| compound | space group | system | theory | remark | result | experiment |
|---|---|---|---|---|---|---|
| Sn3SiS2Se6 | P-3m1 | - | PET-OMAD-S+D3(BJ) (machine-learned potential) | - | heat of formation -0.4 eV atom⁻¹ | - |
| Mo4S3Se5 | Pm | +1% uniaxial strain along [100] | GFN1-xTB (tight binding) | doubtful: it relaxed to a cell whose proportions differ from the given one's by over 8% | directionally averaged hole effective mass (harmonic mean) 1.176 m0; total energy per atom referenced to zero strain 0.739 meV/atom; stress along the uniaxial loading direction (positive for tension) 1.210 GPa | - |
| In₂GeSiO₇ | Cm, No. 8 | (100) in-plane biaxial strain of +0.75% | MACE-MPA-0 (machine-learned potential) | - | lowest ω_opt(Γ) (< 0 if imaginary) 97.00 cm-1 | - |
| ScBCO | - | two-dimensional crystal | HSE03 | doubtful | IP 4.8 eV | - |
| LuTaPtZn | P4mm | on the lattice of ScTaPtZn | DFT-PBEsol | - | DOS near EF (about ±0.2 eV) 0.650 states/eV per atom; ⟨vF⟩ 3.970 10⁵ m/s | - |
| NbZrTi2O8 | I-4m2 | - | MACE-MPA-0 (machine-learned potential) | - | C11 337.6 GPa; C12 114.3 GPa; C13 140.9 GPa; C33 324.5 GPa; C44 -18.69 GPa | - |
| HfTi3O8 | C2/m | +0.75% uniaxial strain along [001] | DFT-PBE | doubtful | average electron effective mass 0.97 m0 | - |
| HfZrPb₂O₆ | Pmm2, No. 25 | - | LAK | doubtful | directionally averaged hole effective mass (harmonic mean) 0.649 m0 | - |
| GeS | - | two-dimensional crystal, constrained to the GeSe lattice | DFT (LDA) | - | lowest ω_opt(Γ) (< 0 if imaginary) 77.50 cm-1 | - |
| Al₂Pt₄NbTi | P4/mmm, No. 123 | - | DFT-PBEsol | - | DOS near EF (about ±0.2 eV) 0.858 states/eV per atom | - |
| TaVSi₂ | Cmmm, No. 65 | - | DFT-PBE | - | density 8.228 g/cm³; mean distance to the closest neighbouring atom 2.502 Å; lattice parameter a 3.424 Å; lattice parameter b 4.522 Å; c-axis length 7.508 Å; avg. NN distance at the V site (12 neighbors) 2.723 Å | - |
| Fe₃TbSi₂ | P6/mmm, No. 191 | - | DFT-PBE | - | volume 14 Å³/atom | - |
| luzonite-type Ga₃InAs₄ | - | - | DFT (r2SCAN) | - | density 5.363 g/cm³; mean distance to the closest neighbouring atom 2.488 Å; lattice parameter a 5.780 Å; avg. NN distance at the Ga site (4 neighbors) 2.473 Å | - |
| GaLiS₂ | R3m, No. 160 | - | DFT-PBE | - | directionally averaged hole effective mass (harmonic mean) 0.814 m0 | - |
| BaSrTi2O6 | Pm | at 6 GPa | DFT-PBEsol | - | volume 12 Å³/atom | - |
| Pb₅S₄Se | C2/m, No. 12 | +3% equibiaxial strain in (001), other strain components zero | DFT (LDA) | doubtful: the gap is so narrow that the bands may be crossed or inverted | calculated Eg (direct) 0.230 eV | - |
| Ga₃P₂As | Imm2, No. 44 | constrained to the In₃P₂As lattice | MACE-MPA-0 (machine-learned potential) | - | bulk elastic modulus 18 GPa | - |
| HfSiC2 | P3m1 | - | DFT (r2SCAN) | - | density 7.327 g/cm³; mean distance to the closest neighbouring atom 1.985 Å; lattice parameter a 3.303 Å; c-axis length 16.59 Å; avg. NN distance at the Hf site (4 neighbors) 2.117 Å | - |
| AlB₇P₈ | P6̄m2, No. 187 | P = 6 GPa | MACE-MPA-0+D3(BJ) (machine-learned potential) | - | volume 14 Å³/atom | - |
| InAuCs₂Cl₆ | Pmn2₁, No. 31 | constrained to the Cs₂AuInBr₆ lattice | DFT-PBE | - | mean distance to the closest neighbouring atom 2.733 Å; d_avg (Cl site to first-shell neighbours) 2.598 Å | - |
| cubic CdTe | - | +0.8% uniaxial deformation along [001] | DFT (r2SCAN) | without LO-TO splitting | ω_max(Γ) 136 cm-1 | unstrained CdTe (F-43m): highest zone-centre phonon = 141 cm⁻¹ (Raman scattering) |
| ZnCdS₂ | P3m1, No. 156 | (0001) in-plane biaxial strain of +2% | DFT-PBEsol | - | calculated electronic band gap 1.3 eV | - |
| Co3Ni2Cu3Al8 | Pmm2 | - | DFT (LDA) | - | DOS near EF (about ±0.4 eV) 0.409 states/eV per atom; spin polarization ratio near the Fermi energy 1.80 % | - |
| B2 MgLa | - | (110) in-plane biaxial strain of +1% | DFT-PBE | without LO-TO splitting | ω_max(Γ) 195 cm-1 | - |
| Pb₂SSe | P3m1, No. 156 | - | DFT-PBEsol | - | volume 27 Å³/atom | - |
| AlCu₃Ni₂ | Pm, No. 6 | (001) in-plane biaxial strain of +1.2% | DFT-PBE | - | total magnetic moment per atom 0.1 μB/atom | - |
| Si₂AsP | - | two-dimensional crystal, isotropic in-plane strain of +1% | SevenNet-l3i5 (machine-learned potential) | - | total energy per atom referenced to zero strain 1.507 meV/atom; mean normal membrane stress (tension positive) 0.747 N/m | - |
| HfSi₃O₈ | P3, No. 143 | P = 1.5 GPa | DFT (r2SCAN) | - | volume 17 Å³/atom | - |
| Mg₂SrCO | P3m1, No. 156 | - | SevenNet-l3i5 (machine-learned potential) | - | volume 16 Å³/atom | - |
| AgW₆ | Fmmm, No. 69 | +1.6% equibiaxial strain in (100), other strain components zero | PET-OMAD-S (machine-learned potential) | - | total energy per atom referenced to zero strain 13.44 meV/atom; mean in-plane stress σ∥ (positive = tensile) 8.144 GPa | - |
| AlGa₃O₆ | R32, No. 155 | R32 site ordering, fraction of unlike pairs = 50% | DFT-PBE | - | density 5.647 g/cm³; mean distance to the closest neighbouring atom 1.934 Å; lattice parameter a 5.003 Å; c-axis length 27.03 Å | - |
| AlNb₂C MAX phase | P6₃/mmc, No. 194 | - | DFT-PBEsol | - | volume 14 Å³/atom | - |